Simulation summary

Task: estimate the PET-OMat-S (machine-learned potential) result for Co1 Cu1 Ni1 Ti1 in P4mm.
Answer: lowest optical-branch frequency at the BZ center (negative for an imaginary mode) 156.2 1/cm

Q: What does LDA give for As1 Cl1 V1 in Amm2?
A: The DOS within ~0.4 eV of EF is 0.847 states/eV per atom and the highest spin magnetic moment among all atomic sites is 0.893 Bohr magnetons.

Task: estimate the PET-OMAD-S (machine-learned potential) result for Cs1 I6 Na1 Pb2 in P4/mmm.
Answer: lowest optical-branch frequency at the BZ center (negative for an imaginary mode) -73.00 1/cm

Q: What does r2SCAN+rVV10 give for Hf3 Si8 Ti5 in Pmm2 (pressure: 10 GPa)?
A: The DOS within ~0.4 eV of EF is 0.467 states/eV per atom.

Q: What does SevenNet-l3i5 (machine-learned potential) give for Hf1 O8 Si2 Zr1 in C222?
A: The V/N is 12 A^3/atom.

Task: estimate the HSE06 result for Al1 Fe1 La2 O6 in P4/mmm.
Answer: calculated bandgap energy 0.0 eV

Task: estimate the PET-OMat-S+D3(BJ) (machine-learned potential) result for S3 Se5 Sn3 Ti1 in Pm (remark: without LO-TO splitting).
Answer: ω_max(Γ) 315 1/cm

Q: What does PBE+D3(BJ) give for Ga1 In3 Se4 in P3m1 (-3% (0001) biaxial strain)?
A: The out-of-plane strain normal to (0001) is 1.740 %.

Q: What does LDA give for aluminum diboride in P6/mmm (remark: without LO-TO splitting)?
A: The ω_max(Γ) is 1007 1/cm.
Experimentally, AlB2 (P6/mmm) has a highest zone-centre phonon of 980 cm⁻¹ (hexagonal AlB2-type, Raman scattering).

Q: What does PBE0 give for octalithium plumbate in R-3?
A: The calculated minimum direct band gap is 4.607 eV.

Task: estimate the PBEsol result for Al1 Ga3 P4 in P3m1 (uniaxial [0001] strain of +1%).
Answer: mean lateral strain ε_lat -0.174 %

Task: estimate the PBE result for magnesium cobaltite in Pmmn.
Answer: V/N 10 A^3/atom

Q: What does SevenNet-l3i5 (machine-learned potential) give for cesium thallium trichloride in Fm-3m (-3% biaxial strain parallel to (001), zero out-of-plane strain)?
A: The elastic strain energy is 9.761 meV/atom and the average in-plane normal stress (+ tensile, − compressive) is -1.569 GPa.

Task: estimate the rev-vdW-DF2 result for germanium selenide in P6_3mc.
Answer: V/N 29 A^3/atom
Measurements on GeSe (Pnma) find a volume of 22.57 Å³/atom (diffraction).

Task: estimate the PET-OMat-S+D3(BJ) (machine-learned potential) result for PbSnI6 in R3.
Answer: bulk modulus B0 12 GPa

Task: estimate the r2SCAN result for Hf2 O10 Zr3 in I4/mmm.
Answer: direction-averaged hole mass mh (harmonic mean) 0.738 m₀

Task: estimate the MACE-MPA-0 (machine-learned potential) result for manganese sulfide in Cmc2_1 (uniaxial [100] strain of -0.75%).
Answer: V/N 23 A^3/atom
Measurements on unstrained MnS (F-43m) find a volume of 21.95 Å³/atom (diffraction).

Task: estimate the PBEsol result for CdZn2O3 in Imm2 (+2% biaxial strain in the (001) plane).
Answer: elastic strain energy 2.285 meV/atom and average in-plane normal stress (+ tensile, − compressive) 1.361 GPa

Q: What does r2SCAN give for O6 Pb1 Ru1 Sr2 in I4/m?
A: The V/N is 14 A^3/atom.

Task: estimate the PBE result for Cu3TeS3Cl in R3m (+1.6% biaxial strain in the (0001) plane, other dimensions held).
Answer: lowest optical-branch frequency at the BZ center (negative for an imaginary mode) 59.66 1/cm

Task: estimate the PBE result for scandium aluminate in Cm (-1% (100) biaxial strain).
Answer: V/N 11 A^3/atom
When unstrained ScAlO3 (Pnma) is measured, the volume is 9.30 Å³/atom (283 K, diffraction).

Task: estimate the r2SCAN result for TaNbN2 in Imm2.
Answer: DOS within ~0.2 eV of EF 0.042 states/eV per atom

Q: What does PBEsol give for niobium pentoxide in Cmmm (uniaxial [001] strain of +2%)?
A: The direction-averaged hole mass mh (harmonic mean) is 2.107 m₀, the elastic strain energy is 10.51 meV/atom and the uniaxial stress (tension positive) is 12.02 GPa.

Q: What does PET-OMat-S (machine-learned potential) give for Ag2 Cu4 Ni1 in I4mm (pressure: 8 GPa)?
A: The V/N is 13 A^3/atom.